First-principles data

r2SCAN predicts that Ca13Rh2(10-3) surface (space group P-1, #2) (outermost layer Ca (out of Ca13Rh2), subsurface Ca12Rh2 (out of Ca13Rh2) and Ca13Rh2) has a WF of 2.76 eV.
r2SCAN+rVV10 gives BaBi3(110) surface (space group Pm-3m, #221) (outermost layer a half-occupied layer of Bi, subsurface BaBi) a WF of 3.78 eV.
r2SCAN predicts that Fe7Al12(010) surface (space group P-1, #2) (outermost layer Al, subsurface Fe) has a WF of 4.40 eV.
r2SCAN predicts that the (001) surface of Sc3Mg4Al (space group Immm) (ending in Mg over Sc) has a WF of 3.94 eV.
r2SCAN predicts that NbFe4Ru(100) surface (space group F-43m, #216) (outermost layer 2 Fe, subsurface Nb) has a WF of 4.27 eV.
r2SCAN predicts that LaRh2Ga2(100) surface (space group P4/nmm, #129) (outermost layer LaRh2Ga2, subsurface LaRh2Ga2) has a WF of 3.84 eV.
r2SCAN predicts that A15 Mo3Ge(110) surface (outermost layer Mo, subsurface Mo and Mo) has a WF of 3.85 eV.
r2SCAN gives LaMg2(10-11) surface (space group P6_3/mmc, #194) (outermost layer a half-occupied layer of Mg, subsurface 2 Mg) a WF of 3.36 eV.
r2SCAN predicts that Li2In(010) surface (space group Cmcm, #63) (outermost layer a half-occupied layer of Li, subsurface Li) has a WF of 2.87 eV.
r2SCAN predicts that the (10-11) surface of Nb3VSe6 (space group P6322) (ending in Nb over Se, Se, Nb, Se and V) has a WF of 4.17 eV.
r2SCAN gives SrPt2Sb2(001) surface (space group P4/nmm, #129) (outermost layer a half-occupied layer of Sr, subsurface Sb) a WF of 2.41 eV.
r2SCAN predicts that MgPd3Al2(001) surface (space group P4/mmm, #123) (outermost layer Mg, subsurface Pd) has a WF of 3.64 eV.
r2SCAN gives Mn5Si3-type Zr5Si3(10-11) surface (space group P6_3/mcm, #193) (outermost layer Si, subsurface Zr) a WF of 3.42 eV.
r2SCAN predicts that PdAuF4(11-1) surface (space group C2/c, #15) (outermost layer F, subsurface F and PdF) has a WF of 6.70 eV.
r2SCAN predicts that the (100) surface of Bi6MgNb3O18 (space group P1) (ending in O over Bi) has a WF of 6.12 eV.
r2SCAN predicts that cobalt disilicide(100) surface (space group Cmce, #64) (outermost layer 2 Si, subsurface Co) has a WF of 4.64 eV. Experimentally, CoSi2 (Fm-3m) has a work function of 4.77 eV (photoemission in ultrahigh vacuum).
r2SCAN gives ordered Ge0.3125Si0.6875(010) surface (space group P1, #1) (outermost layer Si, subsurface Ge, Si, Si and Ge) a WF of 4.41 eV.
r2SCAN gives Zr3Pd4Bi2Sb2(101) surface (space group I-42m, #121) (outermost layer Bi, subsurface Pd) a WF of 4.30 eV.
r2SCAN predicts that Mg4Pd3Au(0001) surface (space group R-3m, #166) (outermost layer a half-occupied layer of Au, subsurface Mg) has a WF of 4.06 eV.
r2SCAN+rVV10 predicts that ordered HgTe0.2Se0.8(10-11) surface (space group P3m1, #156) (outermost layer Se, subsurface Hg and Se) has a WF of 5.72 eV.
r2SCAN predicts that ZrMn6GaSn5(0001) surface (space group P-6m2, #187) (outermost layer a half-occupied layer of Sn, subsurface Sn) has a WF of 4.53 eV.
r2SCAN gives La5Cu4AuAl15(1110) surface (space group I4mm, #107) (outermost layer 5 Al, subsurface La5Al10) a WF of 3.99 eV.
r2SCAN+rVV10 gives the (010) surface of MnRhBi3 (space group Cmmm) (ending in Bi over 2 Bi) a WF of 4.04 eV.
r2SCAN predicts that PtSe(101) surface (space group P4_2/mmc, #131) (outermost layer Se, subsurface 2 Pt) has a WF of 5.38 eV.